Within r²SCAN, W3FeB4 in Pmm2 is found to have a bulk elastic modulus of 322 GPa.

Sr5VN5 in Pbcm was studied in r²SCAN, where its bulk elastic modulus equals 82 GPa.

Au2Sb3 in R-3m was studied in r2SCAN+rVV10, where its bulk elastic modulus equals 76 GPa.

Within r²SCAN, Ti2GaN in R3m is found to have a bulk elastic modulus of 170 GPa. Experimentally, Ti2GaN (hexagonal, P63/mmc) has a bulk modulus of 189 GPa (fit to compression data up to about 50 GPa).

Cu2WSe4 in P-42m was studied in r2SCAN+rVV10, where its bulk elastic modulus equals 27 GPa.

Within r2SCAN+U, MnInF4 in P-1 is found to have a bulk elastic modulus of 94 GPa.

K2Ni(NO3)4 in Cc was studied in r2SCAN+U, where its bulk elastic modulus equals 21 GPa.

Y2Mg3Au2 in C2/m was studied in r²SCAN, where its bulk elastic modulus equals 68 GPa.

Ca3YCo8P8 in P4/mmm was studied in r²SCAN, where its bulk elastic modulus equals 113 GPa.

Ti4Co3Pd in R-3m was studied in r²SCAN, where its bulk elastic modulus equals 157 GPa.

Within r²SCAN, SrCo2Ga5 in Immm is found to have a bulk elastic modulus of 64 GPa.

cubic GdAlO3 was studied in r²SCAN, where its bulk elastic modulus equals 222 GPa. Experimentally, GdAlO3 (orthorhombic perovskite, Pnma) has a bulk modulus of 191 GPa (single crystal, single-crystal XRD).

Within r²SCAN, Pb2Cd3(SeO3)4I2 in P2/c is found to have a bulk elastic modulus of 30 GPa.

YMgZn2 in P63/mmc was studied in r²SCAN, where its bulk elastic modulus equals 65 GPa.

Ca2IrZn2 in C2/m was studied in r²SCAN, where its bulk elastic modulus equals 50 GPa.

La2AgAl6Si4 in R-3m was studied in r²SCAN, where its bulk elastic modulus equals 82 GPa.

Y5Al2Te in I4/mcm was studied in r²SCAN, where its bulk elastic modulus equals 55 GPa.

CaAlF5 in Immm was studied in r²SCAN, where its bulk elastic modulus equals 90 GPa.

Within r2SCAN+U, ZnCoTi(PO4)3 in R3c is found to have a bulk elastic modulus of 147 GPa.

Within r²SCAN, TbOCl in P4/nmm is found to have a bulk elastic modulus of 85 GPa.

Within r²SCAN, LiSCN in Pnma is found to have a bulk elastic modulus of 23 GPa.

Na2O2·8H2O in C2/c was studied in r2SCAN+rVV10, where its bulk elastic modulus equals 31 GPa.

Within r2SCAN+rVV10, K3GeTe3 in C2/c is found to have a bulk elastic modulus of 13 GPa.

pyrite PtP2 was studied in r²SCAN, where its bulk elastic modulus equals 192 GPa.